{"compound": "SnInLa4Ge4", "space_group": "#83", "method": "WC", "density of states within about 0.4 eV of the Fermi level [states/eV per atom]": 0.473}
{"compound": "RhHfSi", "space_group": "#62", "system": "(001) surface plane, 11.1 Å thick film", "method": "GGA-PBEsol", "work function [eV]": 3.85}
{"compound": "Ta3W3C2N4", "space_group": "P3m1", "system": "neutral Ta vacancy (site 1 of 3), 48-atom cell", "method": "HSE06", "density of states within about 0.4 eV of the Fermi level [states/eV per atom]": 0.162}
{"compound": "lanthanum scandate", "space_group": "#187", "system": "(11-20) surface plane, 17.8 Å thick film", "method": "r²SCAN", "calculated smallest direct gap [eV]": 1.766, "experiment": "bulk LaScO3 (Pnma): band gap = 6.0 eV (onset of optical conductivity)"}
{"compound": "GaB2N3", "space_group": "#38", "method": "DD-r2SCANH", "calculated band gap [eV]": 5.27}
{"compound": "Sn2MnY6", "system": "(10-10) thin film, ~14 Å thick, indexed on the ordered crystal's axes, outermost Sn replaced by Ge", "method": "r²SCAN", "calculated band gap [eV]": 0.00}
{"compound": "WU3N8", "space_group": "#221", "method": "TM", "electron effective mass [electron masses]": 0.85}
{"compound": "NiRhP", "space_group": "#129", "system": "copper atom occupying a nickel lattice site, 1 out of 8", "method": "r²SCAN", "lattice constant a [Å]": 3.496, "lattice constant c [Å]": 5.857, "mean distance from the doped site to its 12 nearest neighbours [Å]": 2.518, "change in volume per atom [%]": 0.714}
{"compound": "CrSrF5", "space_group": "#15", "method": "GGA-PBEsol", "largest spin moment on one atom [μB]": 2.464}
{"compound": "Mo2Ag3CuTe8", "space_group": "#22", "method": "r2SCANh", "remark": "doubtful: it includes the strain energy of another functional's geometry", "energy of mixing from Cu2MoTe4 and Ag2MoTe4 in the P-42m structure [meV/atom]": -0.264}
{"compound": "Ca8Mg2In", "space_group": "Imm2", "method": "r²SCAN", "volume [Å³ per atom]": 36.1}
{"compound": "ordered In0.25Al0.75N", "space_group": "#38", "system": "neutral vacant aluminum site (site 2 of 2), periodic cell with 32 atoms", "method": "TM", "net spin moment of the cell [μB]": 3.001, "largest spin moment on one atom [μB]": 0.502}
{"compound": "SnSrS3", "space_group": "#63", "system": "antimony atom occupying a sulfur lattice site (5-fold site), 1 out of 18", "method": "HSE06", "lattice constant a [Å]": 3.861, "lattice constant b [Å]": 12.84, "lattice constant c [Å]": 9.554, "mean distance from the doped site to its 2 nearest neighbours [Å]": 2.812, "change in volume per atom [%]": 3.151}
{"compound": "CdTe", "space_group": "Pnma", "system": "(001) surface, 15.3 Å film", "method": "GGA-PBEsol", "surface energy [J/m²]": 0.19}
{"compound": "Au2Ca3SrO4Cl2", "space_group": "#6", "method": "HSE06", "energy of mixing from Ca2AuO2Cl and Sr2AuO2Cl in the R-3m structure [meV/atom]": 7.822}
{"compound": "ZnGdPO", "space_group": "#166", "system": "(11-20) surface plane, 5.8 Å thick film", "method": "HSE06", "largest spin moment on one atom [μB]": 6.853}